(110)-oriented intermetallic YThRu2 surface (Pm-3m, #221) by r2SCAN+rVV10 → E_surf 1.60 J m-2
K2ZnTe2 (potassium zinc telluride) (Ibam, #72) by HSE06 → calculated bandgap 2.89 eV [measured: band gap = 3.0 eV (powder, optical)]
KAg2ScCl6 (P21) by r2SCAN+rVV10 → ΔHf -1.73 eV atom⁻¹
TlBF6 (P2_1, #4), gap: HSE06, wavelength: 589, thickness: 500 by r2SCAN with spin-orbit coupling, by independent particles and with the shift to HSE06's gap, where absorption reaches 1 per μm (remark: 0.44 eV above the gap) → optical absorption edge (taken at α = 1 μm⁻¹, SOC included) 4.24 eV
Cd2Al2S5 (cadmium aluminum sulfide) (P-4, #81) by r2SCAN+rVV10 → mean atomic volume 23.1 Å3/atom
GdIBrCl (P-1, #2) by r2SCAN+rVV10 → net magnetic moment μ 0.00 μ_B/atom
PaSi (Cmcm), (010) surface by r2SCAN → E_surf 1.51 J m-2
LiCuO2 (Cmme) by DD-r2SCANH with spin-orbit coupling → calculated bandgap 2.39 eV